We ran SCAN on Na$_{2}$Au$_{2}$SeTe (P4mm) and found that its computed band gap E$_{g}$ is 0.00 eV.
We ran rev-vdW-DF2 on alpha-Bi$_{2}$SeO$_{5}$ (Aem2) ((100) in-plane biaxial strain of -1.5%) and found that its m$_{e}$* is 0.81 m0.
When MgCdZnO3 (P3m1) is calculated with DFT (PBE), the computed minimum direct band gap is 1.017 eV.
When WMoSe4 (Pmma) is calculated with HSE06@PBE, the computed minimum direct band gap is 1.506 eV. Experiment gives WMoSe4 (alloy, P63/mmc) a smallest direct gap of 1.56 eV (optical absorption at room temperature).
When MnTi$_{2}$O$_{4}$ (Fd$\bar{3}$m) (+0.5% axial strain in the [110] direction) is calculated with DFT (PBEsol), the total magnetic moment per atom is 0.53 μB per atom.
We ran MACE-MPA-0 (machine-learned potential) on HfSnS$_{4}$ (Cmmm) ((001) in-plane biaxial strain of +0.75%) and found that its strain energy is 0.791 meV atom⁻¹ and its mean in-plane stress (negative in compression) is 0.721 GPa.
We ran PW91 on ZrMo$_{3}$Fe$_{3}$Si$_{6}$ (Cmm2) (remark: not the ground state) and found that its density of states within about 0.4 eV of the Fermi energy is 0.696 states/eV per atom, its degree of spin polarisation around E$_{F}$ is -13.56 % and its largest on-site spin moment is 1.891 μB.
We ran PET-OMAD-S (machine-learned potential) on Li$_{3}$Ge (Fm$\bar{3}$m) (remark: without LO-TO splitting) and found that its maximum zone-center phonon frequency (no LO-TO splitting) is 389 cm⁻¹.
We ran HSE06 hybrid DFT on zirconium(IV) oxide (ZrO$_{2}$) (Pbca) and found that its computed band gap E$_{g}$ is 5.51 eV. In the lab, ZrO2 (phase not stated) shows a band gap of 5.8 eV (gate oxide).
We ran CHGNet 0.3.0 (machine-learned potential) on NaSbTe$_{2}$ (R$\bar{3}$m) (+3.6% axial strain in the [0001] direction) and found that its strain energy is 0.848 meV atom⁻¹ and its applied uniaxial stress (σ > 0 for tension) is 0.263 GPa.
We ran DFT (PBEsol) on Mg$_{4}$TiSiO$_{8}$ (P3m1) and found that its incompressibility is 116 GPa.
We ran PET-OMAD-S (machine-learned potential) on WAsBi (Pmn2$_{1}$) and found that its lowest zone-center optical phonon frequency (negative if imaginary) is 54.80 cm⁻¹.
We ran r2SCAN meta-GGA on 3R-WS2 (R3m) (remark: doubtful: it includes the strain energy of another functional's geometry) and found that its formation enthalpy is -0.93 eV atom⁻¹. When WS2 (P63/mmc) is measured, the formation enthalpy is -62 kcal/mol (298 K).
When Zr$_{2}$CN (Fd$\bar{3}$m) is calculated with DFT (PBE), the density of states within about 0.4 eV of the Fermi energy is 0.250 states/eV per atom.
When Ge$_{2}$SSe (Pmn2$_{1}$) is calculated with rVV10 (remark: without LO-TO splitting), the maximum zone-center phonon frequency (no LO-TO splitting) is 285 cm⁻¹.
When Sc$_{3}$In$_{2}$N$_{5}$ (I4/mmm) is calculated with DFT (PBEsol) (remark: doubtful: the gap is so narrow that the bands may be inverted), the m$_{e}$* is 0.24 m0.